Calculated properties

- trigonal TaWCrC (space group P3m1, trigonal): LDA volume per atom 12.5 Å³ per atom
- tetragonal PbHfO3 (lead hafnate) (space group I4/m, tetragonal), +3% (001) biaxial strain: HSE06@PBE calculated energy gap 3.54 eV; vs measured: unstrained PbHfO3 (perovskite, Pbam): band gap = 3.4 eV (optical measurement)
- β-tin nitride: PET-MAD-S 1.6 (machine-learned potential) incompressibility 116 GPa; vs measured: Sn3N4 (Fd-3m): bulk modulus = 158 GPa (powder, high-pressure X-ray diffraction in argon)
- LuSi2TaO8 (space group I-4): MACE-MPA-0+D3(BJ) (machine-learned potential) enthalpy of formation -3.18 eV per atom
- rhombohedral Ge3Si7 (space group R3m, rhombohedral): PBEsol a 3.897 angstrom, unit-cell edge length c 47.69 angstrom, ρ 3.292 g/cm³, ⟨d_NN⟩ 2.374 angstrom, minimum first-shell distance around Si 2.350 angstrom, longest Si–neighbour distance in the first coordination sphere 2.411 angstrom
- rhombohedral In2SeS (space group R3m, rhombohedral): r²SCAN+D3(BJ) electron effective mass m* 0.15 m0
- Mo4Se3Te5 (space group Pm): LDA (remark: doubtful: the average over energy may be far from the value at the Fermi level itself, and can even change the other way) average DOS within approximately ±0.4 eV of the Fermi level 0.344 states/eV per atom
- beta1-NiZn, -0.8% (001) biaxial strain: PBEsol average DOS within approximately ±0.2 eV of the Fermi level 0.320 states/eV per atom, average electron speed at the Fermi level 7.186 10⁵ m/s
- trigonal CdBeSSe (space group P3m1, trigonal): r²SCAN+rVV10 calculated energy gap 1.49 eV
- In4P3As (space group P-4m2): r2SCAN volume per atom 26.4 Å³ per atom
- monoclinic MoCrB8 (space group C2/m, monoclinic), at 6 GPa: PBE longest Mo–neighbour distance in the first coordination sphere 2.296 angstrom, relative volume change -2.120 %
- monoclinic Li4YTaO6 (space group C2, monoclinic), +0.8% [100] uniaxial strain: PBEsol calculated energy gap 3.96 eV
- BaSrZr2O6 (space group Pmm2): LDA calculated energy gap 3.16 eV
- BaSe2 (space group I4/mmm): optB88-vdW calculated smallest valence-to-conduction band gap at the same k-point 1.003 eV
- SnSSe (space group Cc), +1.6% uniaxial strain along [010], other dimensions held: GLLB-SC (remark: doubtful) orientationally averaged effective hole mass (harmonic average) 0.708 m0
- monoclinic SrNb2C2 (space group P2/m, monoclinic), -1% (010) biaxial strain: r2SCAN volume per atom 17.3 Å³ per atom